Computed values

Compound, Symmetry, Case, Theory, Remark, Result, observed
tetragonal SnSi₃, P4̄m2, biaxially strained by -1.5% in the (001) plane, r²SCAN, -, cell volume per atom 22.9 Å³ per atom, -
orthorhombic MgCu₂O₃, Pmmn, biaxially strained by -3% in the (001) plane, CHGNet 0.3.0 (machine-learned potential), -, cell volume per atom 10.1 Å³ per atom, unstrained MgCu2O3 (Pmmn): volume = 9.94 Å³/atom (diffraction)
NbOI2, -, sheet, HSE06, -, calculated bandgap energy 1.90 eV, -
PbSi7C8, R3m, -1% biaxial strain in the (0001) plane, PBEsol, -, total energy per atom referenced to zero strain 3.769 meV per atom; mean in-plane normal stress in the tension-positive convention -5.254 GPa, -
rutile ruthenium(IV) oxide, -, -, GFN1-xTB (tight binding), -, softest optical mode frequency at q = 0 (negative if unstable) 156.4 cm⁻¹, -
orthorhombic AgSeVO₅, Pbcm, biaxially strained by -0.75% in the (100) plane, PBEsol, -, cell volume per atom 13.2 Å³ per atom, -
monoclinic TaNb₅N₆, C2/m, biaxially strained by -2% in the (001) plane, PBEsol, -, cell volume per atom 10.3 Å³ per atom, -
orthorhombic Zr₂Ni₂ZnGe, Amm2, uniaxial strain ε = -1% along [010], PBEsol, -, calculated bandgap energy 0.00 eV, -
trigonal NbTa₂O₆, P3̄m1, biaxially strained by -1.2% in the (0001) plane, PBE, -, mean density of states in a window of roughly ±0.2 eV centred on E_F 0.710 states/eV per atom; mean in-plane normal stress in the tension-positive convention -3.544 GPa, -
orthorhombic ZrNbTi₂Si₄, Pmm2, at p = 10 GPa, r²SCAN, -, mean density of states in a window of roughly ±0.2 eV centred on E_F 0.482 states/eV per atom, -
tetragonal Pt₂In₃Ga, P4̄m2, uniaxial strain ε = +1% along [100], PBE, -, unit-cell edge length c 6.366 Å; volumetric mass density 10.35 g/cm³; average nearest-neighbor distance ⟨d_NN⟩ 2.736 Å; minimum distance from Pt to its nearest neighbors 2.701 Å; maximum first-shell bond length around platinum 2.811 Å; ⟨ε_⊥⟩ -0.408 %, -
rhombohedral Mn₃Co₂O₅, R3̄m, biaxially strained by -2.25% in the (112̄0) plane, PBE, -, unit-cell edge length c 35.31 Å; volumetric mass density 6.019 g/cm³; average nearest-neighbor distance ⟨d_NN⟩ 2.100 Å; minimum distance from Mn to its nearest neighbors 2.080 Å; maximum first-shell bond length around manganese 2.266 Å; (112̄0) out-of-plane strain 3.388 %, -
orthorhombic VNiCu, Imm2, uniaxial strain ε = -1.5% along [001], PET-OMat-S (machine-learned potential), -, total energy per atom referenced to zero strain 1.854 meV per atom; σ_uniaxial (tensile > 0) -3.595 GPa, -
AlB3P4, P-43m, -, PET-OMat-S (machine-learned potential), -, cell volume per atom 14.0 Å³ per atom, -
rhombohedral magnesium silicon nitride, R3m, -, PBE+D3(BJ), -, G_Hill 74.01 GPa; E_VRH 190.9 GPa; elastic stiffness coefficient c11 293.9 GPa; elastic stiffness coefficient c12 101.2 GPa; elastic stiffness coefficient c13 55.90 GPa, "MgSiN2 (Pna21): shear modulus = 113 GPa (powder), Young's modulus = 281 GPa (ceramic)"
monoclinic LaYNb₂O₈, P2, "+1.5% (100) biaxial strain, out-of-plane dimension fixed", PBEsol, -, calculated bandgap energy 3.34 eV, -
CdI2-type hafnium diselenide, -, biaxially strained by -0.75% in the (0001) plane, r2SCAN+rVV10, -, cell volume per atom 24.9 Å³ per atom, -
tetragonal RhCuAl₂, P4/mmm, biaxially strained by -2% in the (001) plane, PBEsol, -, a-axis length 2.912 Å; unit-cell edge length c 6.126 Å; volumetric mass density 7.045 g/cm³; average nearest-neighbor distance ⟨d_NN⟩ 2.566 Å; minimum distance from Al to its nearest neighbors 2.566 Å; maximum first-shell bond length around aluminum 2.566 Å, -
rhombohedral Bi₃SbTe₆, R3̄m, -, MACE-MPA-0+D3(BJ) (machine-learned potential), without LO-TO splitting, highest-frequency Γ mode without LO–TO splitting 163 cm⁻¹, -
orthorhombic lead(II) selenide, Cmcm, -, rev-vdW-DF2, -, cell volume per atom 28.7 Å³ per atom, PbSe (Fm-3m): volume = 28.71 Å³/atom (diffraction)
CsKGe2Br6, Pm, -, PBE0@PBE, -, calculated bandgap energy 4.70 eV, -
trigonal W₃VSe₈, P3m1, -, PBE+D3(BJ), -, formation energy per atom -0.58 eV atom⁻¹, -
hexagonal VReS₂Te₂, P6̄m2, -, PBE+D3(BJ), -, a-axis length 3.261 Å; unit-cell edge length c 12.24 Å; volumetric mass density 8.197 g/cm³; average nearest-neighbor distance ⟨d_NN⟩ 2.536 Å, -
rhombohedral MnHgSe₂, R3m, -, r²SCAN, not the ground state, net magnetization 1.25 μB per atom, -